According to GLLB-SC, InGa5N6 [Cm] (+2% biaxial strain in the (001) plane) has a hole effective mass (harmonic mean over directions) of 0.416 m_0. At the DFT (LDA) level, ordered Cd₀.₅Zn₀.₅S [P-4m2] shows a calculated minimum vertical band gap of 1.327 eV. According to SevenNet-0 (machine-learned potential), LaTiO₂S [P4/mmm] has a modulus of rigidity (Hill average) of 53.98 GPa, an aggregate Young's modulus Y (VRH) of 143.8 GPa, an elastic modulus C11 of 280.4 GPa, an elastic modulus C12 of 159.9 GPa, an elastic modulus C13 of 61.40 GPa and an elastic modulus C33 of 208.7 GPa. At the DFT (PBEsol) level, InGaN2 [P4/mmm] (at 20 GPa) shows a lattice parameter a of 3.077 Å, a cell length c of 4.344 Å, a theoretical density of 8.584 g/cm³, a mean nearest-neighbour (NN) spacing of 2.172 Å, a minimum first-shell distance around N of 2.172 Å and a longest N bond length in the first coordination shell of 2.175 Å. At the DFT (PBEsol) level, Mg₄Ta₂Se₉ [P-3c1] shows a volume of 22.8 Å3/atom. At the PBE+U level, HgFeBO4 [Ccc2] shows a largest on-site spin moment of 4.200 μ_B. At the PET-OMAD-S+D3(BJ) (machine-learned potential) level, defect chalcopyrite cadmium gallium telluride (biaxially strained by -1% in the (100) plane) shows a volume of 29.3 Å3/atom. Experimentally, unstrained CdGa2Te4 (I-4) has a volume of 31.32 Å³/atom (diffraction). According to PBE0@PBE, LaYGa₂O₆ [P4/mmm] (P = 6 GPa) has a calculated minimum vertical band gap of 6.065 eV. According to DFT (PBE), Y2C2N4O [C2/c] (+1% biaxial strain in the (001) plane, other dimensions held) has an energy difference ΔE with respect to the unstrained lattice of 1.623 meV/atom and a ⟨σ∥⟩ (tension positive) of 2.397 GPa. According to DFT (r2SCAN), LiCu₂ [P6/mmm] has a volume of 12.3 Å3/atom. According to DFT (LDA), TiTaSi4 [F222] has a volume of 13.9 Å3/atom. According to PBEsol0, ordered Ga₀.₁₂₅Al₀.₈₇₅N [Pm] has a calculated bandgap of 5.70 eV. At the DFT (LDA) level, Sc₃In₂AlN₆ [P3m1] (biaxially strained by -0.75% in the (0001) plane) shows a calculated bandgap of 0.50 eV. At the DFT (PBE) level, indium sesquioxide [C2/m] shows a ΔHf of -1.50 eV atom⁻¹. In the lab, In2O3 (Ia-3) shows a formation enthalpy of -927.4 kJ/mol (298 K). According to SevenNet-0 (machine-learned potential), PtCoAl₂ [Fm-3m] has a volume of 13.0 Å3/atom. According to WC, zincblende aluminum arsenide [F-43m] (biaxially strained by -1% in the (111) plane) has an energy difference ΔE with respect to the unstrained lattice of 2.316 meV/atom and a ⟨σ∥⟩ (tension positive) of -1.620 GPa.